We ran PET-OMat-S (machine-learned potential) on ordered GaP0.5As0.5 (C2/m) and found that its volume is 22.7 A^3/atom.
We ran GLLB-SC on monoclinic LiBO2 (remark: doubtful) and found that its hole effective mass (harmonic mean over directions) is 2.459 m0.
Measurements on Sb4S3Se3 (alloy, Pnma) find a band gap of 1.33 eV (nanostructure, optical absorption). When Sb4S3Se3 (Pm) (+0.5% uniaxial strain along [010]) is calculated with DFT-LDA, the calculated band-gap energy is 0.83 eV.
When TiVO4 (I-4m2) is calculated with r²SCAN, the DOS near EF (about ±0.2 eV) is 0.507 states/eV per atom, the spin polarisation in the vicinity of the Fermi level is 99.90 % and the largest on-site spin moment is 1.036 μ_B.